Simulation summary

formula & space group & case & theory & result & measured \\
\hline
Ag1 B4 Rh3 & Pmm2 & +1.5% [001] uniaxial strain, lateral dimensions fixed & PBE & N(E) within ~0.2 eV of EF 0.613 states/eV per atom & - \\
3R-MoSSe & R3m & +2% uniaxial strain along [11-20], other dimensions held & PBE+D3(BJ) & lowest zone-center optical phonon frequency (negative if imaginary) 203.5 cm^-1 & - \\
Mg2 O3 Zn1 & I4/mmm & - & PBEsol & V/N 9 Å³ per atom & - \\
WMo3S7Te & P3m1 & +2% biaxial strain in the (0001) plane & MACE-MPA-0+D3(BJ) (machine-learned potential) & E_strain 13.21 meV/atom; mean in-plane stress (negative in compression) 5.445 GPa & - \\
Mg1 O3 Zn2 & P6_3mc & +3% biaxial strain parallel to (10-10) & PBE+D3 & calculated Eg^dir 1.282 eV & Mg1 O3 Zn2 (alloy, P63mc): band gap 3.99 eV (film, optical transmission) \\
ordered Cd0.5Hg0.5Te & P4/mmm & - & r²SCAN+rVV10 & B0 57 GPa & - \\
Co1 Fe14 Ni1 & Cmmm & +2% biaxial strain parallel to (001) & PBEsol & N(E) within ~0.4 eV of EF 0.903 states/eV per atom; near-EF spin polarization -1.12 %; highest spin magnetic moment among all atomic sites 2.473 μB; mean in-plane stress (negative in compression) 6.534 GPa & - \\
Au1 Mo2 O8 Sb1 & P2 & - & MACE-MPA-0 (machine-learned potential) & V/N 14 Å³ per atom & - \\